orthorhombic Bi2TiO5 (Cmc21)
functional: HSE06
calculated electronic band gap: 3.88 eV

rhombohedral CaSnSe2 (R-3m)
functional: HSE06
calculated electronic band gap: 1.44 eV

tetragonal Ag3Hg2In3Te8 (P-4)
functional: HSE06
calculated electronic band gap: 0.52 eV

spinel CuRh2Se4
functional: r2SCAN
calculated electronic band gap: 0.00 eV
expt.: band gap 0 eV (a metal, no gap)

monoclinic AgMgGaTe3 (Cm)
functional: HSE06
calculated electronic band gap: 1.05 eV

tetragonal CaNiAs (I41md)
functional: r2SCAN
calculated electronic band gap: 0.00 eV

orthorhombic calcium scandium oxide (Cmcm), start: r²SCAN
functional: GW (G0W0@r2SCAN)
calculated electronic band gap: 5.32 eV

orthorhombic Ca23ZnHf4O32 (Amm2)
functional: r2SCAN0
calculated electronic band gap: 6.84 eV

rhombohedral NiTi4V7O28 (R3)
functional: HSE06
calculated electronic band gap: 2.34 eV

L12 Pt3Ag (Pm-3m)
functional: r2SCAN
calculated electronic band gap: 0.00 eV

orthorhombic InAsSe (Pbam)
functional: HSE06 with spin-orbit coupling
calculated electronic band gap: 1.23 eV

tetragonal ThFe2Ge2 (I4/mmm)
functional: r2SCAN
calculated electronic band gap: 0.00 eV